crystal, symmetry, system, measured, theory, remark, result
FeCo2Pd, P4mm, -, -, r²SCAN, -, magnetic moment per atom 1.8 μ_B/atom
β-sodium disulfide, -, -3% biaxial strain in the (11-20) plane, -, GW (G0W0@PBEsol), -, calculated energy gap 2.9 eV
TiVO4, I-4m2, -, -, LDA, -, magnetic moment per atom 0.1 μ_B/atom
Ag5AuSn2, Pm, -, -, GGA-PBE, doubtful: it includes the strain energy of another functional's geometry, ΔHf 0.0 eV atom⁻¹
In2GaAlO6, Cm, -0.8% uniaxial strain along [010], -, HSE06@PBE, -, calculated smallest direct gap 3.305 eV
chalcopyrite AgAlSe2, I-42d, +3% biaxial strain in the (110) plane, -, PBE+D3(BJ), without LO-TO splitting, highest Γ-point phonon frequency 350 cm^-1
SmFe9Hg4, I4/mcm, -, -, GGA-PBE, -, volume per atom 16 Å3/atom
ZrSn3S8, R-3m, -1.5% biaxial strain in the (0001) plane, -, GGA-PBEsol, -, volume per atom 23 Å3/atom
cubic barium stannate, Pm-3m, started as R3m, "static permittivity = 18 (perovskite, 298 K)", GGA-PBEsol, doubtful, static dielectric constant ε0 21
manganese(II) bromide, C2/m, -, "MnBr2 (trigonal, P-3m1): ordered moment = 5 μB (for Mn, 1.35 K)", LDA, -, largest local magnetic moment (spin contribution) 4.690 μ_B
WTiO4, Cmmm, "+3% uniaxial strain along [010], other dimensions held", -, GGA-PBE, -, calculated energy gap 0.0 eV
Sb2Te3, Pnma, -, Sb2Te3 (R-3m): bulk modulus = 40 GPa (equation of state with B' = 4.0), SevenNet-l3i5+D3(BJ) (machine-learned potential), -, B0 30 GPa